Computed values

MACE-MPA-0 (machine-learned potential) predicts that Sb2O3 (Pccn) has an atomic volume of 18.8 Å^3/atom. In the lab, Sb2O3 (Pccn) shows a volume of 16.50 Å³/atom (diffraction).